Simulation summary

Compound; Space group; System; Functional; Result; lab value
trigonal In2 Sn2 Sr1; P-3m1; -; r²SCAN+rVV10; "width of the spectral range with hyperbolic behavior 0.00 eV; chroma in the L*a*b* color space 5; CIELAB L* 80; color coordinate a* -3; b* value -3; lowest of the three principal plasma energies 1.82 eV"; -
Y3GaO6; Cmc21; temperature: 300; HSE; "κ_ph at 300 K along the most thermally conductive direction, from the BTE at the HSE06 level 6.17 W/(m K); average isotopically pure lattice thermal conductivity at 300 K (BTE, HSE06) 4.79 W/(m K); proportion of heat-carrying phonon scattering due to 4-phonon interactions at 300 K (Peierls-Boltzmann equation, HSE06 hybrid functional) 5.8 %; Λ at κ_cum/κ_L = 0.5 (HSE06 phonon BTE, 300 K) 36.4 nm; lattice thermal conductivity along the a axis at 300 K from the Boltzmann transport equation with HSE06 4.69 W/(m K); κ_L along b at 300 K (BTE, HSE06) 3.50 W/(m K)"; -
Sr3Cu4As4; Immm; -; r²SCAN; "theoretical density 6.24 g/cc; formation energy with respect to competing phases 89 meV per atom; cohesive energy E_c 3.65 eV/atom; DOS(E_F) 0.14 per eV per atom"; -
orthorhombic Ag2 Li1 Mg2; Cmcm; (101) face; r²SCAN; WF 3.38 eV; -
hcp nickel; P6_3/mmc; (0001) face; r²SCAN; specific surface energy 2.04 J/m²; Ni (Fm-3m): mean surface energy = 1.9 J/m²
ReTe2; P-1; -; r²SCAN's bands fitted to HSE06's (with spin-orbit coupling); energy gap E_g of the band structure used, at the HSE06+SOC level 0.81 eV; -
rhombohedral diantimony tritelluride; -; -; Boltzmann equation in r²SCAN+D4; "fractional contribution of intermode tunnelling to κ_ph at T = 300 K from the phonon Boltzmann equation in r2SCAN 11.00 %; mean κ_lat at T = 300 K obtained by solving the phonon Boltzmann equation with r2SCAN force constants 1.49 W/(m K); ⟨Γ/ω⟩ (phonon BTE, r2SCAN, 300 K) 3.60 %; 300 K lattice thermal conductivity (LTC) in the lowest-κ direction from r2SCAN Boltzmann transport calculations 0.61 W/(m K); κ_ph anisotropy ratio (max/min, 300 K, r2SCAN-BTE) 3.18"; thermal conductivity = 2.4 W/(m K) (300 K, less the electrons' part)
scheelite-type YVO4; I41/a; (001) surface; r²SCAN; specific surface energy 0.84 J/m²; -
rhombohedral Au1 P1 Si1; R3m; -; HSE06 with spin-orbit coupling; "CB-edge spin splitting Δ_c from HSE06 89 meV; energy gap E_g from the HSE06 hybrid functional with spin–orbit interaction 1.32 eV; HSE06 spin splitting at the valence band maximum 34 meV; offset of the smallest direct gap above the band gap from the HSE06 hybrid functional with spin-orbit interaction 0.08 eV; valley splitting at the valence band maximum (HSE06) 34 meV"; -
trigonal Ge1 In1 O3; P-31m; -; r²SCAN+rVV10; "theoretical density 5.40 g/cc; formation energy with respect to competing phases 118 meV per atom; cohesive energy E_c 4.73 eV/atom"; -
rhombohedral La2 P1 Se1; R-3m; -; r²SCAN; atomic volume 28.2 Å3/atom; -
hexagonal Cd1 K6 Te4; P6_3mc; -; HSE; calculated minimum direct energy gap 2.38 eV; band gap = 2.51 eV (powder, optical)
hcp titanium; -; -; linear response in r²SCAN; λ_e-ph 0.56; electron–phonon coupling constant = 0.38 (hcp)
β-hafnium molybdate; C2/c; -; HSE06, on the structure from r²SCAN, of the electrons alone, at long wavelengths; "Δn (HSE06) 0.053; index of refraction calculated with HSE06 2.048"; -
hexagonal Re3 W1; P-6m2; (11-20) face; r²SCAN; WF 4.37 eV; -
orthorhombic Ca5 Cd2; Ibam; -; r²SCAN; "mean imaginary relative permittivity ε″ due to interband transitions in the 800–2500 nm range 32.6; ⟨σ_abs⟩/V over the 700–1350 nm band for a small sphere in H₂O 5.7 μm² per μm³; ⟨σ_abs⟩/V over the 400–700 nm band for a small sphere in H₂O 52.7 μm² per μm³"; -